{"formula": "Cu2ThBr6", "sg": "P-31m", "xc": "rVV10", "average volume per atom [Å³ per atom]": 28.1}
{"formula": "chalcopyrite CuAlSe2", "xc": "LDA", "average volume per atom [Å³ per atom]": 21.2, "experiment": "volume 21.54 Å³/atom (diffraction)"}
{"formula": "C1 Fe3 Pd1", "sg": "Pm-3m, cubic", "xc": "HSE06", "average volume per atom [Å³ per atom]": 12.1}
{"formula": "Rb2Li2TeSe", "sg": "Imma", "xc": "PET-OMat-S (machine-learned potential)", "average volume per atom [Å³ per atom]": 30.3}